{"compound": "OsCoSb4", "space_group": "P2/m", "system": "-1% biaxial strain in the (001) plane", "method": "SevenNet-l3i5 (machine-learned potential)", "cell volume per atom [A^3/atom]": 21}
{"compound": "CuPt7", "space_group": "Fm-3m", "system": "+0.5% uniaxial strain along [110]", "method": "GGA-PBEsol", "cell volume per atom [A^3/atom]": 15, "lab value": "unstrained CuPt7 (Fm-3m): volume 14.77 Å³/atom (diffraction)"}
{"compound": "gray antimony (Sb)", "method": "RPBE", "cell volume per atom [A^3/atom]": 33, "lab value": "volume 30.20 Å³/atom (diffraction)"}
{"compound": "In4PAs3", "space_group": "Amm2", "method": "GGA-PBEsol", "cell volume per atom [A^3/atom]": 28}
{"compound": "In2PAs", "space_group": "P3m1", "method": "DFT-LDA", "cell volume per atom [A^3/atom]": 26}
{"compound": "W2Mo2S7Se", "space_group": "Pm", "method": "MACE-MPA-0+D3(BJ) (machine-learned potential)", "cell volume per atom [A^3/atom]": 18}
{"compound": "Pb2CGe", "space_group": "P-4m2", "method": "r2SCAN meta-GGA", "cell volume per atom [A^3/atom]": 25}
{"compound": "KCuCrN2", "space_group": "P-4m2", "method": "PET-OMat-S (machine-learned potential)", "cell volume per atom [A^3/atom]": 15}
{"compound": "hexagonal close-packed lutetium", "method": "GGA-PBEsol", "cell volume per atom [A^3/atom]": 28, "lab value": "volume 29.50 Å³/atom (diffraction)"}
{"compound": "L12 La3In", "space_group": "Pm-3m", "system": "+2% biaxial strain in the (110) plane", "method": "GGA-PBE", "cell volume per atom [A^3/atom]": 34, "lab value": "unstrained La3In (Pm-3m): volume 32.88 Å³/atom (diffraction)"}
{"compound": "Au2O3Cl", "space_group": "R-3m", "method": "SevenNet-0 (machine-learned potential)", "cell volume per atom [A^3/atom]": 16}
{"compound": "Ga2SeS", "space_group": "P63mc", "method": "PET-MAD-S 1.6+D3(BJ) (machine-learned potential)", "cell volume per atom [A^3/atom]": 23}
{"compound": "AgH4YO4", "space_group": "P2/m", "method": "SevenNet-l3i5+D3(BJ) (machine-learned potential)", "cell volume per atom [A^3/atom]": 11}
{"compound": "MnFeNi6", "space_group": "Fm-3m", "method": "GGA-PBEsol", "cell volume per atom [A^3/atom]": 11}
{"compound": "TmFe6Sn6", "space_group": "P6/mmm", "method": "GGA-PBE", "cell volume per atom [A^3/atom]": 17}
{"compound": "gallium(III) arsenide (GaAs)", "space_group": "R-3m", "method": "PET-OMat-S (machine-learned potential)", "cell volume per atom [A^3/atom]": 24, "lab value": "GaAs (F-43m): volume 22.59 Å³/atom (diffraction)"}
{"compound": "alpha-cristobalite SiO2", "space_group": "P41212", "system": "-2% uniaxial strain along [001]", "method": "non-SCC DFTB (tight binding)", "cell volume per atom [A^3/atom]": 13, "lab value": "unstrained SiO2 (P41212): volume 14.27 Å³/atom (296 K, diffraction)"}
{"compound": "SnSi2Ge3", "space_group": "P3m1", "system": "-1% uniaxial strain along [0001]", "method": "GFN1-xTB (tight binding)", "cell volume per atom [A^3/atom]": 24}
{"compound": "HfSi5C6", "space_group": "Pm", "method": "GGA-PBE", "cell volume per atom [A^3/atom]": 11}
{"compound": "MoSeTe", "space_group": "P-6m2", "method": "DFT-LDA", "cell volume per atom [A^3/atom]": 22}
{"compound": "SnSiO4", "space_group": "Pmn21", "system": "+2.4% biaxial strain in the (001) plane", "method": "GGA-PBE", "cell volume per atom [A^3/atom]": 10}
{"compound": "HfMnB", "space_group": "P-62m", "method": "optB88-vdW", "cell volume per atom [A^3/atom]": 12}
{"compound": "AgCuBr2", "space_group": "P-4m2", "method": "PBE+D3(BJ)", "cell volume per atom [A^3/atom]": 24}
{"compound": "W4MoCAs4", "space_group": "P3m1", "system": "-1.5% biaxial strain in the (11-20) plane", "method": "GGA-PBEsol", "cell volume per atom [A^3/atom]": 14}
{"compound": "TiMo2SiC4", "space_group": "P3m1", "system": "P3m1 order with 30% unlike pairs", "method": "GGA-PBEsol", "cell volume per atom [A^3/atom]": 12}
{"compound": "CdCu3O4", "space_group": "P3m1", "method": "r2SCAN+D3(BJ)-ATM", "remark": "doubtful", "cell volume per atom [A^3/atom]": 12}
{"compound": "Ta2VSi6", "space_group": "C222", "method": "GGA-PBEsol", "cell volume per atom [A^3/atom]": 14}
{"compound": "Ge2BiGaS5", "space_group": "P3m1", "method": "rev-vdW-DF2", "cell volume per atom [A^3/atom]": 21}
{"compound": "AlBN2", "space_group": "P3m1", "method": "MACE-MPA-0 (machine-learned potential)", "cell volume per atom [A^3/atom]": 8}
{"compound": "LaRu2BiO6", "space_group": "R32", "method": "CHGNet 0.3.0 (machine-learned potential)", "cell volume per atom [A^3/atom]": 13}
{"compound": "MoReTe4", "space_group": "P-6m2", "method": "rVV10", "cell volume per atom [A^3/atom]": 27}
{"compound": "cubic perovskite barium titanium oxide", "method": "r2SCAN meta-GGA", "cell volume per atom [A^3/atom]": 13, "lab value": "volume 13.14 Å³/atom (298 K, diffraction)"}